Simulation summary

HgCd₇S₆Te₂ in P3m1, No. 156, (0001) biaxial strain, ε = +2% / HSE06 hybrid DFT / computed band gap 0.52 eV
TiMo₂ReS₈ in Imm2, No. 44, +0.5% [100] uniaxial strain / PBE+D3(BJ) / computed band gap 0.00 eV
In5P4As in R3m, +2.25% shear strain between [0001] and [1-100] / HSE06 hybrid DFT / computed band gap 1.03 eV
InGa5SbAs5 in P3m1 / HSE06 hybrid DFT / computed band gap 0.44 eV
NiWS3Se in P3m1, at 3 GPa / DFT-LDA / computed band gap 0.00 eV
Co2Ni3Si10 in C2/m, +1% biaxial strain in the (001) plane / DFT-LDA / computed band gap 0.00 eV
wurtzite AlSb in P63mc, -2.4% biaxial strain in the (11-20) plane / GLLB-SC / computed band gap 1.39 eV [experimental value: unstrained AlSb (F-43m): band gap 1.63 eV (300 K)]
Sn2GeSiO8 in I-4 / HSE06@PBE / computed band gap 3.38 eV
Zr₃TiSe₄Te₄, sheet / HSE06 hybrid DFT / computed band gap 0.00 eV
WMoS₄, sheet, uniaxial strain of +2% parallel to the shortest primitive vector / revPBE / computed band gap 1.72 eV
rutile TaO₂ in P4₂/mnm, No. 136, pressurized to 6 GPa / SCAN / computed band gap 0.00 eV [experimental value: TaO2 (P42/mnm): band gap 0.3 eV (film, spectroscopic ellipsometry)]
BaLa2TiO6 in R32, at 4 GPa / r2SCAN0 / computed band gap 4.49 eV
HfZrO₄ in Pmmn, No. 59 / r2SCAN meta-GGA / computed band gap 4.78 eV
A15 Ta₃Sn, biaxially strained by +2.4% in the (001) plane, cell otherwise fixed / DFT (PBEsol) / computed band gap 0.00 eV [experimental value: unstrained Ta3Sn (A15, Pm-3n): band gap 0 eV (a metal, no gap)]
HAlO₂, sheet, uniaxially strained in-plane by +2.4%, normal to a shortest lattice vector / r2SCAN+D4 / computed band gap 5.15 eV
Al₂InGaO₆ in P-6m2, No. 187 / rSCAN / computed band gap 2.38 eV
SrBaTi₂O₆ in P4/mmm, No. 123 / GW (G0W0 from PBE) / computed band gap 2.89 eV [experimental value: Ba0.5Sr0.5TiO3 (alloy, Pm-3m): optical gap 3.96 eV (film)]
Rb₈GaNbO₈ in C2/m, No. 12 / DFT-LDA / computed band gap 0.00 eV
Ni7Si4 in P-6m2, +0.5% biaxial strain in the (0001) plane / DFT-LDA / computed band gap 0.00 eV
K2TaNbS6 in R3m, at 4 GPa / DFT (PBEsol) / computed band gap 0.00 eV
Nb₂Se₅ in I4/mmm, No. 139 / PW91 / computed band gap 0.00 eV
Y₂Si₃O₉ in P6₃/mcm, No. 193, using the La₂Si₃O₉ cell parameters / DFT-LDA / computed band gap 4.15 eV
InGa₂AlAs₄ in P-4m2, No. 115, -3.6% [100] uniaxial strain / DFT (PBEsol) / computed band gap 0.23 eV
Cu₂InGaO₄ in P-3m1, No. 164, (0001) biaxial strain, ε = +1.2% / HSE06 hybrid DFT / computed band gap 1.62 eV
PdPt₂Si₃ in P4mm, No. 99, using the PdNi₂Si₃ cell parameters / DFT (PBEsol) / computed band gap 0.00 eV
NiGaAs in F-43m / DFT (PBEsol) / computed band gap 0.00 eV
Pd₈GeSi₃ in Pm, No. 6 / RPBE / computed band gap 0.00 eV
Be₄Se₃S₅ in P1, No. 1 / r2SCAN meta-GGA / computed band gap 0.99 eV
Zr₅CuPb₃ in P6₃/mcm, No. 193, (10-10) biaxial strain, ε = -1% / DFT (PBE) / computed band gap 0.00 eV
MgCdS2 in P3m1 / HSE06@PBE / computed band gap 2.83 eV
MnI₂, sheet / HSE06 hybrid DFT / computed band gap 3.35 eV
Sc3HfIr8 in R3m / r2SCAN meta-GGA / computed band gap 0.00 eV